First-principles data

DFT-HSE06 run on LaTaN2O (P2_1/m, no. 11), (010) facet, 3.9 Å film finished: calculated band gap = 3.51 eV [measured: bulk LaTaN2O (C2/m): band gap 1.99 eV (powder, diffuse reflectance)]
DFT-HSE06 run on TaVCrC2 (R3m), (11-20) surface, 5.9 Å film finished: calculated band gap = 0.00 eV